Computed values

* magnesium oxide (MgO) (space group Fm-3m), (110)-oriented surface, 8.8 Å slab: r2SCAN theoretical band gap 2.7 eV [measured: bulk MgO (magnesia, Fm-3m): band gap = 7.8 eV]
* KCaCO3F (11-20) (space group P-6m2), 5.2 Å slab: vdW-DF2 EA 1.9 eV
* tin silicide (SnSi3) (space group R3m), phosphorus-for-silicon substitution (P(Si)) (next to 4 Si), site fraction 1/21: PBEsol (remark: doubtful) net magnetic moment of the simulation cell (spin only) 0.470 μB, maximum site-projected spin moment 0.017 μB
* zincblende AlAs (110) (space group F-43m), 6.0 Å slab: HSEsol theoretical band gap 1.0 eV [measured: bulk AlAs (F-43m): band gap = 2.16 eV]
* beta-Si3N4 (0001), 5.9 Å slab: HSEsol theoretical band gap 3.5 eV [measured: bulk Si3N4 (amorphous): band gap = 5.0 eV (stoichiometric)]
* TiCuAl4 (space group I-4m2), neutral Cu vacancy, 24-atom cell, from the pure elements: LDA formation energy 1.1 eV
* potassium cadmium antimonide (KCdSb) (space group P4/nmm), germanium-for-antimony substitution (Ge(Sb)), site fraction 1/8: LDA substitutional energy 0.9 eV
* MnSeO3 (space group Pnma), (100) surface, 12.0 Å film: LDA (remark: not the ground state) EA 4.6 eV
* zincblende CdS (110), 8.2 Å slab: HSE06@PBE ionization potential 6.7 eV [measured: CdS (phase not stated): ionisation energy = 6.7 eV (single crystal, (110) face, 1x1 surface)]
* ZrPtS2Se2, I substituting for S (next to 1 Pt and 2 Zr) in a sheet, 8.33% I: LDA (remark: doubtful) EA 5.6 eV
* hexagonal WSi2 (11-20) (space group P6_222), 9.9 Å slab: optB88-vdW (remark: doubtful: it includes the strain energy of another functional's geometry) γ_surf 1.9 J m-2
* PbCdHgSeTe2 (space group Cm): PET-MAD-S 1.6 (machine-learned potential) max. Γ phonon freq. (computed cell) 174.6 cm^-1
* hafnium zirconium titanium oxide (Hf2ZrTiO8) (space group Pmm2): MACE-MPA-0 (machine-learned potential) ΔHf -3.5 eV/atom
* intermetallic NbWAl6 (space group Cmmm), tin-for-aluminum substitution (Sn(Al)) (site 1 of 3), site fraction 1/24: rev-vdW-DF2 (remark: doubtful) D(E) averaged from about 0.4 eV below to about 0.4 eV above EF 0.382 states/eV per atom
* HfSnS2Se2 (space group P3m1), neutral Se-on-S antisite (next to 3 Sn), 24-atom cell, from the pure elements: PBE+D3(BJ) formation energy 0.2 eV
* ZrNBr, carbon-for-nitrogen substitution (C(N)) in a sheet, site fraction 1/8: PBE (remark: doubtful) net magnetic moment of the simulation cell (spin only) 0.110 μB, maximum site-projected spin moment 0.016 μB